## beta-NaFeO2-type zinc germanium nitride, (100) facet, film 5.5 angstroms in thickness
HSE06@PBE results
computed VBM–CBM gap: 2.62 eV
experiment: bulk ZnGeN2 (Pna21): band gap = 3.2 eV (powder, diffuse reflectance at room temperature)

## tetragonal LaNbO₄ (lanthanum niobate) [#88], (001) facet, film 8.8 angstroms in thickness
DFT (PBE) results
computed VBM–CBM gap: 3.92 eV
experiment: LaNbO4 (C2/c): optical gap = 4.35 eV (from a fit that allows for excitons, at an unstated temperature, by diffuse reflectance, on a powder)

## LiGaS2 [Pna21]
r2SCAN meta-GGA results
computed VBM–CBM gap: 3.55 eV
experiment: band gap = 4.15 eV

## YLuO3 [P3m1], (11-20) surface, 3.6 Å film
HSE06@PBE results
computed VBM–CBM gap: 4.27 eV

## Mg3Au [P63/mmc]
LDA+SOC results
computed VBM–CBM gap: 0.00 eV

## rhombohedral NaTaO₃ (sodium tantalate) [#161]
PBE0@PBE results
computed VBM–CBM gap: 5.31 eV
experiment: NaTaO3 (orthorhombic, Pnma): band gap = 4.1 eV (direct)

## rhombohedral cobalt platinum nickel silicide (CoPt₂NiSi₂) [#160], (112̄0) facet, film 5.8 angstroms in thickness
DFT-LDA results
computed VBM–CBM gap: 0.00 eV

## rhombohedral ordered In₀.₅Ga₁.₅O₃ [#146]
r2SCAN meta-GGA results
computed VBM–CBM gap: 2.81 eV
experiment: In0.5Ga1.5O3 (alloy): band gap = 4.55 eV (film)

## monoclinic LaYTaNbO₈ [#5]
DFT (PBE) results
computed VBM–CBM gap: 3.85 eV

## cubic ordered Al₀.₇₅In₀.₂₅N [#221]
r2SCAN+D3(BJ) results
computed VBM–CBM gap: 2.59 eV

## WSTe [R3m], sheet, 1 layer
rev-vdW-DF2 results
computed VBM–CBM gap: 1.19 eV

## rhombohedral ordered Mg₀.₂Hg₀.₈S [#160], (112̄0) facet, film 6.3 angstroms in thickness
DFT (PBE) results
computed VBM–CBM gap: 1.16 eV

## hexagonal Nb-Al compound NbAl [#187], (112̄0) facet, film 10.3 angstroms in thickness
rSCAN results
computed VBM–CBM gap: 0.00 eV

## AlGa3As4 [Cm], (010) surface, 7.9 Å film
HSE06@PBE results
computed VBM–CBM gap: 2.06 eV
experiment: Ga0.75Al0.25As (alloy, F-43m): band gap = 1.81 eV (film, 300 K, direct, reflectivity)

## bct Si [I4/mmm]
HSE06 hybrid DFT results
computed VBM–CBM gap: 0.78 eV
experiment: Si (Fd-3m): band gap = 1.14 eV (undoped)

## monoclinic ordered Cd₀.₈Zn₀.₂Se₀.₈S₀.₂ [#8]
HSE06@PBE results
computed VBM–CBM gap: 1.55 eV

## triclinic ordered Hf₀.₅Zr₀.₅BrCl₃ [#1]
HSE06@PBE results
computed VBM–CBM gap: 4.71 eV

## CoTi, (110) film, about 12 Å thick, with Pt for the outermost Ti
DFT (PBE) results
computed VBM–CBM gap: 0.00 eV

## hexagonal CsCdBr₃ (cesium cadmium bromide) [#194]
DFT (PBE) results
computed VBM–CBM gap: 2.94 eV
experiment: optical gap = 4.1 eV (experimental value quoted from earlier work)

## tetragonal strontium molybdenum chromium oxide (Sr₂MoCrO₆) [#123]
DFT-LDA results
remark: not the ground state
computed VBM–CBM gap: 0.00 eV

## monoclinic Al₆As₅P [#8], (010) facet, film 6.0 angstroms in thickness
HSE06@PBE results
computed VBM–CBM gap: 1.03 eV

## orthorhombic Ta₂O₅ (tantalum pentoxide) [#65], (010) facet, film 13.0 angstroms in thickness
PBE0@PBE results
computed VBM–CBM gap: 3.50 eV
experiment: bulk Ta2O5 (phase not stated): band gap = 4.0 eV (approximate)

## chalcopyrite cadmium germanium arsenide, (110) facet, film 8.4 angstroms in thickness
HSE06+D3(BJ) results
computed VBM–CBM gap: 1.15 eV
experiment: bulk CdGeAs2 (I-42d): band gap = 0.57 eV

## tetragonal hafnium vanadium silicide (HfVSi) [#129], (100) facet, film 9.1 angstroms in thickness
DFT-LDA results
computed VBM–CBM gap: 0.00 eV